## Sc2S2Te (space group P-3m1)
PBEsol results
volume: 22.1 Å^3/atom

## C10H9BrClNO2 (space group P21)
r2SCAN+D3(BJ) results
volume: 10.5 Å^3/atom
experimental value: volume = 10.69 Å³/atom (110 K, diffraction)

## Be3CdHg3S7 (space group R3m)
SevenNet-0 (machine-learned potential) results
volume: 21.2 Å^3/atom

## CaSnS2 (space group P4/nmm), started as Pmn21
PET-OMat-S (machine-learned potential) results
volume: 24.4 Å^3/atom

## Zn2SnSiBi4 (space group I-4)
r2SCAN results
volume: 32.6 Å^3/atom

## C16H22N2O4S (space group P1), at 2 GPa
rVV10 results
volume: 8.3 Å^3/atom
experimental value: C16H22N2O4S (P1) at ambient pressure: volume = 9.77 Å³/atom (173 K, diffraction)

## BaAg2GeS3Se (space group P21)
PET-OMat-S (machine-learned potential) results
volume: 25.6 Å^3/atom

## LaYO3 (space group Imma)
r2SCAN results
volume: 15.5 Å^3/atom

## Co2PtPdSi2 (space group P-4m2)
HSE06 results
volume: 13.4 Å^3/atom

## Rh4Ni2In2BC (space group I4/mmm)
PBEsol results
volume: 12.8 Å^3/atom

## Al2CuAgO4 (space group P-6m2)
LDA results
volume: 10.2 Å^3/atom

## Hf4Ag3Au5 (space group I4mm)
r2SCAN results
volume: 18.7 Å^3/atom

## Ta6FeAlGa (space group P-6), uniaxial strain ∥ [0001]: +1%
r2SCAN results
volume: 16.6 Å^3/atom

## RbCl3 (space group R-3m)
r2SCAN results
volume: 43.5 Å^3/atom

## Al8N2P4SbAs (space group Amm2), uniaxial strain ∥ [001]: -1.5%
PBEsol results
volume: 18.3 Å^3/atom

## Pd3Cu7 (space group C2/m), uniaxial strain ∥ [001]: +2.4%
PBEsol results
volume: 12.5 Å^3/atom